CdO in P3m1 / r²SCAN / cell volume per atom: 16.5 Å^3/atom [observed: CdO (Fm-3m): volume 12.95 Å³/atom (diffraction)]
η-AuSn4 in Ccce, no. 68, biaxially strained by +1% in the (001) plane / r²SCAN / cell volume per atom: 25.8 Å^3/atom [observed: unstrained AuSn4 (Aea2): volume 24.84 Å³/atom (diffraction)]
tetragonal Pb2RuTaO6 in P4/mmm, no. 123, biaxially strained by -1% in the (110) plane / PBEsol / magnetic moment per atom: 0.09 μ_B/atom
β-WSi2, +2% [0001] uniaxial strain, lateral dimensions fixed / r²SCAN / calculated energy band gap: 0.21 eV [observed: WSi2 (hexagonal, P6222): band gap 0.4 eV (film, from temperature dependence of resistivity, resistivity versus temperature)]
cubic Ta6InBi in Pm-3, no. 200 / HSE06 / calculated energy band gap: 0.00 eV
triclinic Zn5S2Se2Te in P-1, no. 2 / LDA / N(E) within ~0.2 eV of EF: 0.121 states/eV per atom
tetragonal CSe2 in P42/mnm, no. 136 / HLE16 (remark: doubtful) / effective mass of electrons: 1.91 m0
orthorhombic La2Lu2SiGeO in Cmmm, no. 65 / HSE06 / calculated energy band gap: 0.00 eV
tetragonal Ba2Mg2As2O in I4/mmm, no. 139 / HSE06 / calculated energy band gap: 0.96 eV
AmOBr, 2D sheet, +0.75% in-plane biaxial strain / PBEsol (remark: without LO-TO splitting) / ω_max(Γ): 461 1/cm
Nb2SSi in P63/mmc / PBEsol / N(E) within ~0.2 eV of EF: 0.450 states/eV per atom / GH: 71.45 GPa / VRH Young's modulus: 188.9 GPa / C11: 222.3 GPa / C12: 124.0 GPa / C13: 168.9 GPa
rh-In2O3, shear strain of +1.5% between the [0001] and [1-100] directions / r²SCAN (remark: doubtful) / hole effective mass (harmonic mean over directions): 1.621 m0